Simulation summary

Ge₂PbSe₃ (P-3m1) / DFT-PBE / ρ_calc: 6.519 g/cm3 / average nearest-neighbor distance: 2.890 Å / lattice constant a: 4.119 Å / unit-cell edge length c: 10.22 Å / mean bond length between the Ge site and its 6 nearest neighbours: 2.855 Å
CdPbSeTe (P3m1) / DFT-PBEsol / ρ_calc: 6.001 g/cm3 / average nearest-neighbor distance: 2.749 Å / lattice constant a: 4.623 Å / unit-cell edge length c: 7.868 Å / mean bond length between the Pb site and its 4 nearest neighbours: 2.974 Å
AlAuFeMn (F-43m) / DFT-PBEsol / ρ_calc: 10.33 g/cm3 / average nearest-neighbor distance: 2.595 Å / lattice constant a: 5.993 Å / mean bond length between the Au site and its 8 nearest neighbours: 2.595 Å
zinc-blende gallium(III) nitride (F-43m), ε_biax = +1% in the (110) plane / DFT-r2SCAN / ρ_calc: 6.023 g/cm3 / average nearest-neighbor distance: 1.953 Å / shortest center-to-vertex distance in the N coordination polyhedron: 1.953 Å / maximum first-shell N–neighbour separation r_max: 1.962 Å / out-of-plane strain ε⊥ for the (110) orientation: -0.526 % [experimental value: unstrained GaN (zinc blende, F-43m): density 6.02 g/cm³ (300 K, X-ray density)]
ordered PbHf₀.₅Ti₀.₅O₃ (Fm-3m), ε_biax = -0.75% in the (001) plane / DFT-PBEsol / ρ_calc: 9.546 g/cm3 / average nearest-neighbor distance: 2.130 Å / shortest center-to-vertex distance in the Ti coordination polyhedron: 1.936 Å / maximum first-shell Ti–neighbour separation r_max: 1.966 Å / out-of-plane strain ε⊥ for the (001) orientation: 0.518 %
AsAuSi (F-43m) / DFT-PBEsol / ρ_calc: 8.498 g/cm3 / average nearest-neighbor distance: 2.670 Å / lattice constant a: 6.166 Å / mean bond length between the Au site and its 8 nearest neighbours: 2.670 Å
Hg5STe4 (R3m) / DFT-r2SCAN / ρ_calc: 7.633 g/cm3 / average nearest-neighbor distance: 2.763 Å / lattice constant a: 4.567 Å / unit-cell edge length c: 55.85 Å / mean bond length between the Hg site and its 4 nearest neighbours: 2.798 Å
LiAgO (F-43m) / DFT-PBEsol / ρ_calc: 5.809 g/cm3 / average nearest-neighbor distance: 2.299 Å / lattice constant a: 5.308 Å / mean bond length between the O site and its 8 nearest neighbours: 2.299 Å
AgNb (Pm-3m) / DFT-PBEsol / ρ_calc: 9.582 g/cm3 / average nearest-neighbor distance: 2.827 Å / lattice constant a: 3.265 Å / closest interatomic contact involving silver: 2.827 Å
AsCaIn (P6₃/mmc) / DFT-PBEsol / ρ_calc: 5.159 g/cm3 / average nearest-neighbor distance: 3.046 Å / lattice constant a: 5.007 Å / unit-cell edge length c: 6.813 Å / mean bond length between the In site and its 3 nearest neighbours: 2.891 Å
Co₃Ir (R-3m) / DFT-PBE / ρ_calc: 12.62 g/cm3 / average nearest-neighbor distance: 2.506 Å / lattice constant a: 2.607 Å / unit-cell edge length c: 24.75 Å / mean bond length between the Ir site and its 12 nearest neighbours: 2.621 Å
Ge₂HfMgO₅ (P3m1) / rVV10 / ρ_calc: 5.150 g/cm3 / average nearest-neighbor distance: 2.048 Å / lattice constant a: 3.252 Å / unit-cell edge length c: 15.07 Å / mean bond length between the Mg site and its 3 nearest neighbours: 1.884 Å
LiPtGa2 (Fm-3m) / DFT-PBEsol / ρ_calc: 10.08 g/cm3 / average nearest-neighbor distance: 2.634 Å / lattice constant a: 6.083 Å / mean bond length between the Pt site and its 8 nearest neighbours: 2.634 Å [experimental value: a = 6.055 Å (diffraction)]
SrAg2Si2 (I4/mmm) / DFT-PBEsol / ρ_calc: 6.105 g/cm3 / average nearest-neighbor distance: 2.631 Å / lattice constant a: 4.342 Å / unit-cell edge length c: 10.38 Å / mean bond length between the Sr site and its 16 nearest neighbours: 3.334 Å [experimental value: density 5.94 g/cm³ (ThCr2Si2 type, X-ray density, X-ray diffraction), a = 4.38, c = 10.48 Å (ThCr2Si2 type, X-ray diffraction)]
Si₄TaW (Cmmm) / DFT-r2SCAN / ρ_calc: 9.467 g/cm3 / average nearest-neighbor distance: 2.648 Å / lattice constant a: 4.587 Å / unit-cell edge length b: 7.958 Å / unit-cell edge length c: 4.585 Å / mean bond length between the Ta site and its 10 nearest neighbours: 2.649 Å
InScO3 (R3c) / DFT-PBE / ρ_calc: 5.488 g/cm3 / average nearest-neighbor distance: 2.091 Å / lattice constant a: 5.459 Å / unit-cell edge length c: 14.62 Å / mean bond length between the Sc site and its 6 nearest neighbours: 2.148 Å